First-principles data

Hg5 S4 Se1 (I-4m2)
functional: PET-OMAD-S (machine-learned potential)
Hill-averaged shear modulus G_H: 13.64 GPa
Hill-averaged Young's modulus: 37.84 GPa
C11: 80.76 GPa
C12: 35.72 GPa
C13: 51.37 GPa
C33: 64.66 GPa

In1 N3 Sc2 (Immm)
functional: PET-MAD-S 1.6 (machine-learned potential)
Hill-averaged shear modulus G_H: 127.4 GPa
Hill-averaged Young's modulus: 313.8 GPa

O8 Ti3 W1 (P2/m)
functional: PET-MAD-S 1.6 (machine-learned potential)
Hill-averaged shear modulus G_H: 102.0 GPa
Hill-averaged Young's modulus: 265.6 GPa

Al1 As1 Ga1 Sb1 (R3m)
functional: PET-MAD-S 1.6 (machine-learned potential)
Hill-averaged shear modulus G_H: 33.88 GPa
Hill-averaged Young's modulus: 85.33 GPa
C11: 109.3 GPa
C12: 36.89 GPa
C13: 29.57 GPa
C33: 121.4 GPa

Ba2 O6 Ru1 Ta1 (P4/mmm)
functional: PET-OMat-S (machine-learned potential)
Hill-averaged shear modulus G_H: 87.68 GPa
Hill-averaged Young's modulus: 222.0 GPa
C11: 292.4 GPa
C12: 118.5 GPa
C13: 78.37 GPa
C33: 289.6 GPa

Br1 Cl1 Cu2 (P3m1)
functional: PET-MAD-S 1.6 (machine-learned potential)
Hill-averaged shear modulus G_H: 10.85 GPa
Hill-averaged Young's modulus: 30.56 GPa
C11: 69.20 GPa
C12: 49.60 GPa
C13: 43.91 GPa
C33: 88.86 GPa

Ge1 Si1 (Imm2)
functional: MACE-MPA-0 (machine-learned potential)
Hill-averaged shear modulus G_H: 44.73 GPa
Hill-averaged Young's modulus: 112.8 GPa
polycrystalline Poisson's ratio ν (Hill average): 0.261
empirical Vickers hardness estimate: 6.754 GPa
longitudinal wave velocity of the polycrystalline aggregate: 5.998 km s⁻¹
transverse acoustic velocity v_T in polycrystalline form: 3.411 km s⁻¹

Ti3InN4 (Pm-3m)
functional: MACE-MPA-0 (machine-learned potential)
Hill-averaged shear modulus G_H: 125.9 GPa
Hill-averaged Young's modulus: 323.6 GPa
C11: 447.5 GPa
C12: 152.0 GPa
C44: 113.2 GPa
polycrystalline Poisson's ratio ν (Hill average): 0.285

antifluorite magnesium stannide
functional: DFT (r2SCAN)
Hill-averaged shear modulus G_H: 36.72 GPa
Hill-averaged Young's modulus: 87.26 GPa
C11: 89.29 GPa
C12: 25.34 GPa
C44: 40.27 GPa
expt.: shear modulus 34.2 GPa (single crystal, isotropic average of measured single-crystal elastic constants), C11 82.4 GPa (300 K), C12 20.8 GPa (sound velocities), C44 36.6 GPa (sound velocities)

body-centered cubic niobium
functional: GFN1-xTB (tight binding)
Hill-averaged shear modulus G_H: 33.89 GPa
Hill-averaged Young's modulus: 91.44 GPa
C11: 141.7 GPa
C12: 80.70 GPa
C44: 36.34 GPa
polycrystalline Poisson's ratio ν (Hill average): 0.349
expt.: shear modulus 37.5 GPa (bcc, polycrystal, 298 K, commercial purity), Young's modulus 104 GPa (bcc, polycrystal, 298 K, commercial purity), C11 246 GPa (single crystal, 300 K), C12 139 GPa (bcc, single crystal), C44 29 GPa (bcc), Poisson's ratio 0.397 (bcc)

In2PCl (Pmn21)
functional: MACE-MPA-0 (machine-learned potential)
Hill-averaged shear modulus G_H: 18.94 GPa
Hill-averaged Young's modulus: 49.16 GPa
polycrystalline Poisson's ratio ν (Hill average): 0.298
longitudinal wave velocity of the polycrystalline aggregate: 3.705 km s⁻¹
transverse acoustic velocity v_T in polycrystalline form: 1.988 km s⁻¹
Debye temperature Θ_D from the average sound velocity: 224.1 K

Ag1 Al1 (R-3m)
functional: EAM (force field)
remark: doubtful: it relaxed to a cell whose proportions differ from the given one's by over 8%
Hill-averaged shear modulus G_H: 31.62 GPa
Hill-averaged Young's modulus: 86.52 GPa
relative total energy (P4/mmm phase taken as zero): -22.88 meV/atom
polycrystalline Poisson's ratio ν (Hill average): 0.368
longitudinal wave velocity of the polycrystalline aggregate: 4.746 km s⁻¹
transverse acoustic velocity v_T in polycrystalline form: 2.168 km s⁻¹

bismuth oxyselenide (Bi2O2Se) (I4/mmm)
functional: DFT (PBEsol)
Hill-averaged shear modulus G_H: 34.72 GPa
Hill-averaged Young's modulus: 91.98 GPa
C11: 164.3 GPa
C12: 78.65 GPa
C13: 47.76 GPa
expt.: Young's modulus 59.9 GPa

Co3 Fe2 Pt3 (P-4m2)
functional: PET-OMat-S (machine-learned potential)
Hill-averaged shear modulus G_H: 105.0 GPa
Hill-averaged Young's modulus: 231.7 GPa
C11: 164.9 GPa
C12: 53.44 GPa
C13: 59.58 GPa
C33: 207.9 GPa

Ge2 S1 Se1 (R-3m)
functional: PET-OMAD-S (machine-learned potential)
Hill-averaged shear modulus G_H: 35.05 GPa
Hill-averaged Young's modulus: 89.29 GPa
C11: 110.7 GPa
C12: 33.73 GPa
C13: 53.14 GPa
C33: 91.08 GPa

Co3 Fe4 Mn1 (Pm)
functional: PET-OMat-S (machine-learned potential)
Hill-averaged shear modulus G_H: 84.95 GPa
Hill-averaged Young's modulus: 216.2 GPa
polycrystalline Poisson's ratio ν (Hill average): 0.273
longitudinal wave velocity of the polycrystalline aggregate: 5.748 km s⁻¹
transverse acoustic velocity v_T in polycrystalline form: 3.213 km s⁻¹
Debye temperature Θ_D from the average sound velocity: 472.1 K

As1 Ca2 K2 Sb1 (P4mm)
functional: DFT (PBEsol)
Hill-averaged shear modulus G_H: 10.47 GPa
Hill-averaged Young's modulus: 27.01 GPa
C11: 43.45 GPa
C12: 3.93 GPa
C13: 15.71 GPa

cubic perovskite cesium calcium bromide (Pm-3m)
functional: CHGNet 0.3.0 (machine-learned potential)
Hill-averaged shear modulus G_H: 5.69 GPa
Hill-averaged Young's modulus: 15.43 GPa
C11: 35.27 GPa
C12: 9.02 GPa
C44: 3.00 GPa
polycrystalline Poisson's ratio ν (Hill average): 0.355

C1 Ge3 Pb3 Sn1 (Cm)
functional: SevenNet-0 (machine-learned potential)
Hill-averaged shear modulus G_H: 7.17 GPa
Hill-averaged Young's modulus: 20.44 GPa
polycrystalline Poisson's ratio ν (Hill average): 0.425
longitudinal wave velocity of the polycrystalline aggregate: 2.812 km s⁻¹
transverse acoustic velocity v_T in polycrystalline form: 1.015 km s⁻¹
Debye temperature Θ_D from the average sound velocity: 111.8 K

In2 Li1 Rh1 (Fm-3m)
functional: PET-OMAD-S (machine-learned potential)
Hill-averaged shear modulus G_H: 37.94 GPa
Hill-averaged Young's modulus: 100.8 GPa
C11: 118.5 GPa
C12: 87.44 GPa
C44: 67.98 GPa
polycrystalline Poisson's ratio ν (Hill average): 0.328

body-centered cubic titanium
functional: PET-OMat-S (machine-learned potential)
remark: doubtful: the cell is unstable against strain in DFT
Hill-averaged shear modulus G_H: 13.35 GPa
Hill-averaged Young's modulus: 38.23 GPa
C11: 97.62 GPa
C12: 92.08 GPa
C44: 32.41 GPa
polycrystalline Poisson's ratio ν (Hill average): 0.432
expt.: shear modulus 15.3 GPa (β (bcc), 1273 K, average computed from measured single-crystal constants); Ti (P63/mmc): Young's modulus 110 GPa (annealed), Poisson's ratio 0.34 (>99% purity)

In1 O4 Sc1 Zn1 (R3m)
functional: MACE-MPA-0 (machine-learned potential)
Hill-averaged shear modulus G_H: 50.08 GPa
Hill-averaged Young's modulus: 133.7 GPa
C11: 218.7 GPa
C12: 130.9 GPa
C13: 79.53 GPa
C33: 204.6 GPa

Li1 Nb1 Se3 (C2/m)
functional: SevenNet-l3i5 (machine-learned potential)
remark: doubtful: it relaxed to a cell whose proportions differ from the given one's by over 8%
Hill-averaged shear modulus G_H: 8.57 GPa
Hill-averaged Young's modulus: 22.73 GPa
polycrystalline Poisson's ratio ν (Hill average): 0.326
longitudinal wave velocity of the polycrystalline aggregate: 2.661 km s⁻¹
transverse acoustic velocity v_T in polycrystalline form: 1.351 km s⁻¹
Debye temperature Θ_D from the average sound velocity: 156.7 K

SnSiO4 (C2221)
functional: SevenNet-l3i5+D3(BJ) (machine-learned potential)
Hill-averaged shear modulus G_H: 15.12 GPa
Hill-averaged Young's modulus: 33.82 GPa
highest zone-center phonon frequency of the computed cell: 982.0 1/cm
polycrystalline Poisson's ratio ν (Hill average): 0.118
longitudinal wave velocity of the polycrystalline aggregate: 3.026 km s⁻¹
transverse acoustic velocity v_T in polycrystalline form: 1.991 km s⁻¹

rock-salt SnSe (Fm-3m)
functional: DFT (PBEsol)
remark: doubtful
Hill-averaged shear modulus G_H: 32.75 GPa
Hill-averaged Young's modulus: 82.36 GPa
C44: 18.71 GPa
polycrystalline Poisson's ratio ν (Hill average): 0.258
longitudinal wave velocity of the polycrystalline aggregate: 3.999 km s⁻¹
transverse acoustic velocity v_T in polycrystalline form: 2.285 km s⁻¹
expt.: SnSe (Pnma): Young's modulus 26.4 GPa (ultrasonic pulse echo), longitudinal speed of sound 2730 m/s (ultrasonic pulse echo), transverse speed of sound 1250 m/s (ultrasonic pulse echo); SnSe (α, Pnma): shear modulus 16 GPa, Poisson's ratio 0.22

gallium nitride (GaN) (P6_3/mmc)
functional: PW91
Hill-averaged shear modulus G_H: 65.26 GPa
Hill-averaged Young's modulus: 177.9 GPa
E − E_WZ: 546.7 meV/atom
polycrystalline Poisson's ratio ν (Hill average): 0.363
expt.: GaN (P63mc): shear modulus 123 GPa (isotropic average of measured elastic constants), Young's modulus 290 GPa, Poisson's ratio 0.18 (single crystal, 298 K)

Al2NP (P3m1)
functional: DFT-LDA
Hill-averaged shear modulus G_H: 58.26 GPa
Hill-averaged Young's modulus: 150.9 GPa
C11: 195.9 GPa
C12: 83.24 GPa
C13: 72.92 GPa
C33: 262.3 GPa

In2Al2As3Sb (Pm)
functional: DFT (PBEsol)
Hill-averaged shear modulus G_H: 30.15 GPa
Hill-averaged Young's modulus: 77.25 GPa
polycrystalline Poisson's ratio ν (Hill average): 0.281
empirical Vickers hardness estimate: 4.552 GPa
longitudinal wave velocity of the polycrystalline aggregate: 4.512 km s⁻¹

Li5 P3 Zr1 (C2/c)
functional: PET-OMat-S (machine-learned potential)
Hill-averaged shear modulus G_H: 30.46 GPa
Hill-averaged Young's modulus: 75.03 GPa
polycrystalline Poisson's ratio ν (Hill average): 0.232
longitudinal wave velocity of the polycrystalline aggregate: 6.202 km s⁻¹
transverse acoustic velocity v_T in polycrystalline form: 3.666 km s⁻¹
Debye temperature Θ_D from the average sound velocity: 462.9 K

N8 Pb1 Si5 (R-3m)
functional: DFT (PBE)
Hill-averaged shear modulus G_H: 179.5 GPa
Hill-averaged Young's modulus: 427.1 GPa
C11: 509.8 GPa
C12: 123.8 GPa
C13: 85.91 GPa

sodium scandium tetrafluoride (NaScF4) (R-3m)
functional: DFT (PBE)
Hill-averaged shear modulus G_H: 28.86 GPa
Hill-averaged Young's modulus: 74.73 GPa
C11: 113.3 GPa
C12: 60.68 GPa
C13: 33.05 GPa

Sc3In2N5 (R-3m)
functional: PET-OMat-S+D3(BJ) (machine-learned potential)
Hill-averaged shear modulus G_H: 114.4 GPa
Hill-averaged Young's modulus: 285.1 GPa
C11: 372.2 GPa
C12: 108.2 GPa
C13: 96.12 GPa
C33: 339.1 GPa